Computed values

At the BLYP level, La1 P2 Ru2 in I4/mmm ((110) biaxial strain, ε = +2.4%) shows a theoretical bandgap of 0.00 eV. In the lab, unstrained La1 P2 Ru2 (I4/mmm) shows a band gap of 0 eV (a metal, no gap).
According to optB88-vdW, a free-standing 2D crystal of Se4 Ti1 W1 has a theoretical bandgap of 0.00 eV.
According to PBE0, ordered SrZr$_{0.5}$Ti$_{0.5}$O$_{3}$ in P4/mmm has a theoretical bandgap of 4.52 eV.
At the PW91 level, IrTe$_{2}$ (iridium ditelluride) in C2/m ((001) biaxial strain, ε$_{∥}$ = +2%, ε$_{⊥}$ = 0) shows a theoretical bandgap of 0.00 eV. In experiments on unstrained IrTe2 (C2/m), the band gap is 0 eV (a metal, no gap).